Calculated properties

ScTaZnAs (Pmmn, No. 59) by DFT (PBEsol) => calculated energy band gap 0.00 eV
Hf3Zr2S5Te5 (P3m1, No. 156) by PBE+D3(BJ) => calculated energy band gap 0.00 eV
RhO2 (I41/amd, No. 141) by MACE-MPA-0 (machine-learned potential) => relative energy (rutile phase = 0) 200.2 meV per atom
ZrFe6Ge6 (P6/mmm) by DFT (PBE) => lattice parameter along the a axis 5.064 Å, c lattice constant 8.099 Å, ρ 7.960 g/cm3, nearest-neighbor distance averaged over all atoms 2.525 Å, shortest Ge–X distance (X in the first shell) 2.491 Å, maximum first-shell bond length around germanium 2.771 Å [experimental value: a = 5.041, c = 8.027 Å (2 K, powder neutron diffraction)]
zinc blende SiGe by SCAN => energy difference ΔE with respect to the Cm phase 14.15 meV per atom
CuScO2 (P4/mmm) by DFT (PBE) => ΔEf -1.76 eV atom⁻¹
Ti2SnO6 (C222) by DFT (PBE) => calculated energy band gap 3.42 eV
HfAl (P-6m2, No. 187) by DFT (r2SCAN) => average DOS within approximately ±0.4 eV of the Fermi level 0.896 states/eV per atom
zinc blende InSb by rev-vdW-DF2 => cell volume per atom 36.6 Å³ per atom [experimental value: volume 33.98 Å³/atom (diffraction)]
Sc2GeSb2Se7 (P-3m1) by HSEsol => calculated energy band gap 0.67 eV
HfSnP2Br2 (Pm, No. 6) by PBE+D3(BJ) => average DOS within approximately ±0.2 eV of the Fermi level 0.312 states/eV per atom
CuBiTe2 (R3m, No. 160), pressure: 4 GPa by DFT (r2SCAN) => average DOS within approximately ±0.2 eV of the Fermi level 0.503 states/eV per atom, Fermi velocity averaged over the Fermi surface 6.787 10⁵ m/s
NiO (P4/nmm, No. 129) by r2SCAN+rVV10 => cell volume per atom 10.2 Å³ per atom [experimental value: NiO (Fm-3m): volume 9.12 Å³/atom (diffraction)]
YV3Fe4O12 (C2/m, No. 12) by PBE+U => magnetic moment 0.10 μ_B/atom
InGa2P3 (P3m1, No. 156), under uniaxial strain of -3% in the [0001] direction, other dimensions fixed by GFN1-xTB (tight binding) => E_strained − E_unstrained 9.431 meV per atom, tension-positive uniaxial stress -4.405 GPa
Ag4Cu3Al (Pmm2, No. 25), +1% (100) biaxial strain by DFT (LDA) => average DOS within approximately ±0.2 eV of the Fermi level 0.290 states/eV per atom, E_strained − E_unstrained 1.532 meV per atom, mean in-plane stress σ∥ (positive = tensile) 1.845 GPa
AgAl (P-6m2), +1.6% uniaxial strain along [0001] by DFT (PBEsol) (remark: doubtful) => E_strained − E_unstrained 1.935 meV per atom
rock salt TaC (Fm-3m, No. 225) by RPBE (remark: without LO-TO splitting) => highest optical phonon frequency at Γ 527 1/cm
Hf2CoPt3Si4 (C222, No. 21) by MACE-MPA-0 (machine-learned potential) => cell volume per atom 15.1 Å³ per atom
YSiGeNbO8 (I-4m2, No. 119) by optB88-vdW => electron band mass 2.44 mₑ
Y3Sc4InN8 (Pm, No. 6) by RPBE => calculated Eg^dir 0.578 eV
BaSrTiNbO6 (F-43m) by SevenNet-l3i5 (machine-learned potential) => wavenumber of the lowest-lying optical phonon at the Brillouin zone centre (negative if imaginary) 77.88 1/cm
Ga2AlAs3 (Imm2, No. 44), -0.8% (001) biaxial strain by GFN1-xTB (tight binding) => cell volume per atom 23.0 Å³ per atom
Mn2Zn2Nb2O9 (P-3c1, No. 165) by DFT (r2SCAN) => magnetic moment 0.00 μ_B/atom